the In<sub>2</sub>GeS (110) surface in I-42d, tetragonal (film 8.5 angstroms in thickness) was studied in SCAN, where its ionization energy equals 4.93 eV.

Ba4Au2O in I4/mmm was studied in TM, where its density of states within about 0.4 eV of the Fermi level equals 0.847 states/eV per atom.

In experiments on bulk GeP (C2/m), the band gap is 0.9 eV. Within HSE12, an atomically thin sheet of germanium phosphide (GeP) in R3m, rhombohedral (1 layer thick) is found to have a calculated smallest direct gap of 3.215 eV.

AgCuMg<sub>2</sub>K<sub>2</sub>Se<sub>4</sub> in P-1, triclinic was studied in LDA (remark: doubtful: it includes the strain energy of another functional's geometry), where its energy of mixing from KMgCuSe2 and KMgAgSe2 in the P2/c structure equals -0.918 meV/atom.